GeSi4C5 in R3m was studied in PBE, where its lattice constant a equals 3.126 Å and its lattice constant c equals 38.41 Å.

Within LDA, PbNiI4 in C2/m is found to have a volume of 33 Å³/atom.

Within r²SCAN, the Ga2AlAs2Sb(11-20) surface in P3m1 (6.2 Å slab) is found to have a surface energy of 0.7 J/m2.

Within r2SCAN+D3(BJ), an Al dopant on a Sn site (AlSn) (next to 3 S and 3 Se) in Sn2S3Se in P3m1 (12.5% Al-doped) is found to have a computed widest gap near the Fermi level of 0.772 eV and a computed gap between filled and empty levels of 0.000 eV.

A (100) film of WNb (about 10 Å thick, with Ni for the outermost Nb) was studied in optB88-vdW, where its work function equals 4.1 eV.

InGaAl2N4 in Pm was studied in r²SCAN (remark: doubtful: it includes the strain energy of another functional's geometry), where its formation energy equals -0.9 eV/atom.

Within LDA, a neutral O monovacancy (VO) (5-fold site) in paraelectric CsH2PO4 (32-atom host supercell) (remark: doubtful: the cell's symmetry or starting geometry may have kept it from a lower structure) is found to have a computed widest gap near the Fermi level of 4.823 eV and a computed gap between filled and empty levels of 4.823 eV.

Within MACE-MPA-0 (machine-learned potential), an isolated sheet of W2MoReS8 is found to have a formation energy of -0.7 eV/atom.

Within HSE06, the trigonal Te(0001) surface in P3221 (13.9 Å slab) is found to have a work function of 4.8 eV. Experimentally, Te (P3121) has a work function of 4.73 eV (thermal work function).

the rock-salt LaSb(110) surface (4.6 Å slab) was studied in PBE (remark: doubtful: it includes the strain energy of another functional's geometry), where its surface energy equals 0.8 J/m2.

Within PBEsol, a neutral Sc vacancy in ScYO3 in R3c (30-atom cell) is found to have a net spin moment of the cell of 2.999 μB and a largest spin moment on one atom of 0.473 μB.

Within PET-OMat-S (machine-learned potential), the MoPt2-type VNi2(010) surface (3.5 Å slab) is found to have a surface energy of 2.8 J/m2.

Within PBE, the ZrCoH3(100) surface in Cmcm (3.5 Å slab) is found to have a distance between the film's outermost nuclei of 2.228 Å and a shortest distance between two atoms of 1.646 Å.

Neutral antisite Se on the S sublattice (SeS) (site 1 of 2) in Mo2S2SeTe in P3m1 (in-plane strain: -3% biaxial, plane: (0001), cell size: 24 atoms, μ_i = μ_i(pure element)) was studied in SevenNet-0+D3(BJ) (machine-learned potential), where its formation energy equals 0.6 eV.

CuCdSn2O6 in R3 was studied in SevenNet-0 (machine-learned potential), where its formation energy equals -1.3 eV/atom.

the TiSi(010) surface in Cmmm (4.1 Å slab) was studied in PBE (remark: doubtful: it includes the strain energy of another functional's geometry), where its surface energy equals 1.0 J/m2.

Within PBE, the TlSe-type TlInTe2(101) surface in I4/mcm (5.4 Å slab) (remark: doubtful: it includes the strain energy of another functional's geometry) is found to have a surface energy of 0.1 J/m2.

Tl in Im-3m was studied in PBE+D3(BJ), where its volume equals 30 Å³/atom. Experiment gives it a volume of 29.25 Å³/atom (diffraction).

Hf2ZrCN2 in I4mm was studied in optB88-vdW, where its density of states within about 0.4 eV of the Fermi level equals 0.248 states/eV per atom.

Within PBEsol, a neutral N monovacancy (VN) (site 2 of 8) in SiGe5N8 in Pm (28-atom host supercell, chemical potentials taken from the elemental phases) (remark: doubtful) is found to have a formation energy of 2.6 eV.

GaAlO3 in R3c was studied in PBEsol, where its density equals 5.272 g/cm³, its mean distance to the nearest neighbour equals 1.885 Å, its lattice constant a equals 4.890 Å, its lattice constant c equals 13.20 Å and its mean distance from Ga to its 6 nearest neighbours equals 2.005 Å.

Mg6Zn3CdO10 in Pm was studied in SevenNet-0 (machine-learned potential), where its bulk modulus equals 152 GPa.

A Ru dopant on an Al site (RuAl) (site 5 of 6) in Al6P2AsSb3 in Pmm2 (1/24 substitution) was studied in r2SCAN+D3(BJ) (remark: doubtful), where its net spin moment of the cell equals 1 μB.

Within PBE, the YPt2Ga2(100) surface in I4/mmm (6.2 Å slab) is found to have a work function of 4.1 eV.